DFT results

Q: What does AK13 give for HP-bismuth sesquioxide?
A: The mean electronic dielectric constant ε$_{∞}$ is 5.942, the orientationally averaged refractive index in the long-wavelength limit is 2.438 and the birefringence (n$_{e}$ − n$_{o}$) is 0.033.
As measured, Bi2O3 (monoclinic, P21/c) has a refractive index of 2.45 (at 589 nm, only one index listed).

Task: estimate the HSE06 result for B$_{5}$N$_{3}$P$_{2}$ (space group Imm2, #44) (remark: doubtful: it includes the strain energy of another functional's geometry).
Answer: ΔH$_{f}$ -0.54 eV atom⁻¹

Task: estimate the HSE06+D3(BJ) result for tetragonal silicon(IV) sulfide (space group I$\bar{4}$2d, #122).
Answer: theoretical energy band gap 4.05 eV

Q: What does PBEsol give for Mg$_{3}$CdS$_{2}$Te$_{2}$ (space group Pm, #6) (under biaxial strain of -0.75% in the (001) plane) (remark: doubtful)?
A: The static ε$_{r}$ is 8.5.

Task: estimate the LDA result for Ru2Al3 (space group P-3m1).
Answer: density of states within about 0.2 eV of the Fermi energy 0.355 states/eV per atom

Q: What does PBEsol give for SnNi$_{6}$Ta (space group P4/mmm, #123) (in the TaPt$_{6}$Sn lattice)?
A: The softest optical mode frequency at q = 0 (negative if unstable) is -46.80 cm^-1.

Q: What does HSE06 give for HfRu2P2 (space group I4/mmm)?
A: The density of states within about 0.2 eV of the Fermi energy is 0.261 states/eV per atom, the Hill shear modulus is 114.0 GPa, the modulus of elasticity (Hill average) is 296.1 GPa, the elastic constant C$_{11}$ is 410.3 GPa, the elastic constant C$_{12}$ is 148.1 GPa and the elastic constant C$_{13}$ is 163.5 GPa.

Task: estimate the PET-OMat-S (machine-learned potential) result for Ti2P (space group P-62m).
Answer: ΔH$_{f}$ -1.09 eV atom⁻¹

Q: What does optB88-vdW give for corundum divanadium trioxide (space group R$\bar{3}$c, #167) (under biaxial strain of -2% in the (11$\bar{2}$0) plane)?
A: The magnetization M is 0.43 Bohr magnetons per atom.

Q: What does r²SCAN give for AgIrSc$_{2}$ (space group Fm$\bar{3}$m, #225)?
A: The density of states within about 0.2 eV of the Fermi energy is 0.552 states/eV per atom, the average Fermi velocity is 5.068 10⁵ m/s, the isotropically averaged Drude plasma energy is 4.580 eV and the orientationally averaged ρλ figure of merit is 12.96 10⁻¹⁶ Ω m².

Task: estimate the MS-PBEl result for W2IrRu (space group P4/mmm).
Answer: ΔH$_{f}$ -0.13 eV atom⁻¹

Task: estimate the PBEsol result for D019 yttrium trialuminide.
Answer: ΔH$_{f}$ -0.46 eV atom⁻¹
In experiments on YAl3 (P63/mmc), the formation enthalpy is -186 kJ/mol (give or take 0.019, at 298 K, by high-temperature Calvet calorimetry).